DFT (r2SCAN) run on AuGaS2 [Cc], (010) surface, 8.4 Å film finished: theoretical smallest direct gap = 2.091 eV
DFT (PBEsol) run on ordered Ga₀.₄Al₀.₆P [C2] finished: theoretical smallest direct gap = 1.962 eV
DFT (r2SCAN) run on AuCaSb [P6₃mc], (101̄0)-oriented surface, 4.0 Å slab finished: theoretical smallest direct gap = 0.646 eV
HISS run on aluminum arsenate [P2₁] finished: theoretical smallest direct gap = 7.436 eV
hybrid DFT (HSE06) run on Al₂In₃PSb₄ [R3m], (112̄0)-oriented surface, 6.6 Å slab finished: theoretical smallest direct gap = 0.935 eV
hybrid DFT (HSE06) run on ordered Cd₀.₅Zn₀.₅Te [Pmc2₁], (110)-oriented surface, 7.7 Å slab finished: theoretical smallest direct gap = 2.364 eV
hybrid DFT (HSE06) run on AlInSrTe₄ [P4/nbm], (100)-oriented surface, 12.4 Å slab finished: theoretical smallest direct gap = 2.053 eV
N12-SX run on Al₃InP₂Sb₂ [R3m], (112̄0)-oriented surface, 6.3 Å slab finished: theoretical smallest direct gap = 0.682 eV
DFT (r2SCAN) run on K2NaGaAs2, (010) film, about 7 Å thick finished: theoretical smallest direct gap = 1.112 eV
sX-LDA run on FrAsSe3 [P21], (100) surface, 19.8 Å film finished: theoretical smallest direct gap = 1.139 eV
r²SCAN+D3(BJ)-ATM run on YPSe₄ [P1̄], freestanding sheet, 2 ML finished: theoretical smallest direct gap = 1.667 eV
hybrid DFT (HSE06) run on MgHg3SeTe3 [R3m], (11-20) surface, 9.1 Å film finished: theoretical smallest direct gap = 1.643 eV
hybrid DFT (HSE06) run on Al₂GaAs₃ [Cmc2₁], (100)-oriented surface, 12.0 Å slab finished: theoretical smallest direct gap = 2.371 eV
DFT (PBEsol) run on MgCdZnS3 [Imm2] finished: theoretical smallest direct gap = 1.892 eV
DFT (PBEsol) run on zinc metasilicate [Pnc2] finished: theoretical smallest direct gap = 2.992 eV
hybrid DFT (HSE06) run on ZrSnS₃ [Pnma], (010)-oriented surface, 3.7 Å slab finished: theoretical smallest direct gap = 2.896 eV; vs observed: bulk ZrSnS3 (Pnma): band gap 1.16 eV (powder, optical measurement)